Simulation summary

Crystal  Space group  Case  Method  Remark  Result  lab value
Ca₃O₁₄SnTa₄  R3̄m  -  SCAN  doubtful: it includes the strain energy of another functional's geometry  enthalpy of formation -3.1 eV/atom  -
alpha-stannous oxide  P4/nmm  2D form, thickness 1 layer  LDA (VWN)  -  calculated lowest direct bandgap 3.080 eV  bulk SnO (P4/nmm): smallest direct gap = 2.27 eV
L12 AgAu3  Pm-3m  -  PBEsol  -  B_0 161 GPa  -
1T-Nb2CS2  P-3m1  -  PBE+D3(BJ)  -  density of states N(E) averaged over approximately E_F ± 0.2 eV 0.265 states/eV per atom  -
hexagonal antiperovskite Ba₃BiN  -  -  PBEsol  -  mass density 6.374 g/cm^3; ⟨d_NN⟩ 2.894 angstrom; a 7.579 angstrom; unit cell dimension c 6.652 angstrom; mean Bi–neighbor distance (12 nearest neighbors) 3.914 angstrom  a = 7.611, c = 6.679 Å (2H, BaNiO3 type)
HfS₂Se₂Sn  Pm  2D form, thickness 1 layer  HSE06  doubtful: the step to a band edge, which was taken from another method's bands, may not hold here  calculated band gap E_g 0.5 eV  -
Mg₃O₅Zn₂  C2/m  neutral missing O atom (next to 5 Mg and 1 Zn), 30-site supercell, all Δμ = 0 relative to the elemental phases  LDA  -  formation energy E_f 6.7 eV  -
CdS₃Zn₂  R3  Hg on the Zn site (site 2 of 2), 1 out of 8  SevenNet-0 (machine-learned potential)  -  substitution energy 1.5 eV  -
strontium selenogallate  Cccm  neutral missing Ga atom, 28-site supercell, all Δμ = 0 relative to the elemental phases  PET-OMat-S (machine-learned potential)  -  formation energy E_f 3.4 eV  -
AlGaP₂  P4̄m2  -  PBE  -  B_0 81 GPa  -
Ru₂ScTa(110)  Fm3̄m  film 6.7 angstroms in thickness  PBEsol  -  E_vac − E_F 4.4 eV  -
BiSbTe₃  R3m  2D form, thickness 1 layer  HSE06  doubtful  E_vac − E_VBM 5.4 eV  -
Ge₃Si₇Sn₂  P3m1  neutral Ge-on-Si antisite (site 7 of 7), cell size N_atoms = 36  r2SCAN  -  density of states N(E) averaged over approximately E_F ± 0.4 eV 0.088 states/eV per atom  -
Ta2NbGe4Si2  C222  -  PBE  -  atomic volume 16 Å³ per atom  -
AsNb₃P₃Ta  Pmm2  -  PET-MAD-S 1.6 (machine-learned potential)  -  enthalpy of formation -1.0 eV/atom  -
Co2NiSi6  P-3m1  (11-20) surface, 3.8 Å film  r2SCAN  -  density of states N(E) averaged over approximately E_F ± 0.2 eV 0.476 states/eV per atom  -
GaInSb₂(112̄0)  P3m1  film 4.5 angstroms in thickness  HSE06  -  EA 3.5 eV  -
face-centered tetragonal indium(001)  -  film 4.6 angstroms in thickness  PW91  doubtful  density of states N(E) averaged over approximately E_F ± 0.2 eV 0.822 states/eV per atom  -
rock-salt hafnium mononitride(001)  Fm3̄m  film 11.3 angstroms in thickness  PBE+rVV10L  -  calculated band gap E_g 0.0 eV  bulk HfN (Fm-3m): band gap = 0 eV (a metal, no gap)
Al₂NP  P3m1  -  BLYP  -  frequency of the lowest Γ-point optical mode (negative values denote imaginary frequencies) 155.1 1/cm  -
Heusler Fe₂SnV  -  Sb on the Sn site, x_Sb = 12.5%  PBEsol  not the ground state  density of states N(E) averaged over approximately E_F ± 0.4 eV 1.052 states/eV per atom; spin polarization near E_F 26.52 %; net spin magnetic moment per cell 7.965 Bohr magnetons; maximum local spin moment 1.218 Bohr magnetons  -
orthorhombic palladium monogermanide(010)  -  film 3.6 angstroms in thickness  PBE  doubtful: it includes the strain energy of another functional's geometry  surface energy γ 0.8 J m-2  -
As₂GaIn₃PSb  Pm  -  PBEsol  -  enthalpy of formation -0.2 eV/atom  -
CGeSi6  P3m1  -  PBE  -  density of states N(E) averaged over approximately E_F ± 0.4 eV 0.104 states/eV per atom  -
S₂SeZn₃  P2₁  neutral Se-on-S antisite (site 2 of 2), cell size N_atoms = 24  revTPSS  -  calculated width of the largest electronic gap close to E_F 1.952 eV; calculated occupied-unoccupied gap 1.952 eV  -
Co₄HfSi₄Zr  Cmmm  -  SevenNet-0 (machine-learned potential)  -  atomic volume 13 Å³ per atom  -
Ge₂HfTi(010)  Amm2  film 7.6 angstroms in thickness  PBEsol  -  E_vac − E_F 3.9 eV  -
WMoSi4  C2/m  (100) surface, 7.8 Å film  PBEsol  -  ⟨d_NN⟩ 2.535 angstrom; extent of the slab's atomic coordinates along the surface normal 6.316 angstrom; separation of the closest pair of atoms 2.524 angstrom  -
GeO₈SiSn₂  Pm  -  PBE  -  enthalpy of formation -1.8 eV/atom  -
KICl2  P21/c  neutral Cl-on-I antisite (3-fold site), 32-atom cell  PBEsol  -  average displacement of first-nearest-neighbor atoms away from the defect site -0.266 angstrom; largest atomic shift in the host crystal 0.283 angstrom  -
boron nitride  Fmm2  2D form, N = 5 layers  rev-vdW-DF2  -  ⟨d_NN⟩ 1.449 angstrom; separation of the outermost nuclei along the surface normal 13.07 angstrom; average spacing between adjacent layers 3.267 angstrom  -
Au₄F₃N₃  C2  -  PBE  -  separation of the closest pair of atoms 1.984 angstrom  -